Within r2SCAN, HfZnGa5P7 (C222, #21) is found to have a shear elastic modulus of 40 GPa and a tensile modulus of 105 GPa.

Within r2SCAN, ZnIn2Se2S2 (F-43m, #216) is found to have a shear elastic modulus of 28 GPa and a tensile modulus of 75 GPa.

Within r2SCAN, cubic hafnium pyrovanadate (Pa-3, #205) is found to have a shear elastic modulus of 34 GPa and a tensile modulus of 89 GPa. In the lab, HfV2O7 (Pa-3) shows a Young's modulus of 73 GPa (film, nanoindentation).

FeNi6Al (P4/mmm) was studied in r2SCAN, where its shear elastic modulus equals 106 GPa and its tensile modulus equals 272 GPa.

NbRh4Zn2Ga (P4/mmm, #123) was studied in r2SCAN, where its shear elastic modulus equals 76.3 GPa and its tensile modulus equals 205 GPa.

LiMgAlP2 (P21/c, #14) was studied in r2SCAN, where its shear elastic modulus equals 21 GPa and its tensile modulus equals 54 GPa.

Ba3Ni17Ga10 (P-3m1, #164) was studied in r2SCAN, where its shear elastic modulus equals 36 GPa and its tensile modulus equals 98 GPa.

Hg2Ta2O7 (C2/c, #15) was studied in r2SCAN, where its shear elastic modulus equals 79 GPa and its tensile modulus equals 205 GPa.

KPb5ScO12 (C2/m) was studied in r2SCAN, where its shear elastic modulus equals 26 GPa and its tensile modulus equals 69 GPa.

Ni2Pd6CuAu3Al6 (Cm) was studied in r2SCAN, where its shear elastic modulus equals 49 GPa and its tensile modulus equals 133 GPa.

Within r2SCAN, Sm4Re3Al5 (P21, #4) is found to have a shear elastic modulus of 55 GPa and a tensile modulus of 141 GPa.

YZr2 (P6/mmm, #191) was studied in r2SCAN, where its shear elastic modulus equals 46 GPa and its tensile modulus equals 115 GPa.

Within r2SCAN, CaCrTeO6 (P-31c, #163) is found to have a shear elastic modulus of 55 GPa and a tensile modulus of 142 GPa.

Nb3Ga (P4/mmm) was studied in r2SCAN, where its shear elastic modulus equals 47 GPa and its tensile modulus equals 130 GPa.

Within r2SCAN, Cu12Co2Te13 (P1, #1) is found to have a shear elastic modulus of 10 GPa and a tensile modulus of 25 GPa.

TlPO2F2 (Cmcm) was studied in r2SCAN+rVV10, where its shear elastic modulus equals 10 GPa and its tensile modulus equals 27 GPa.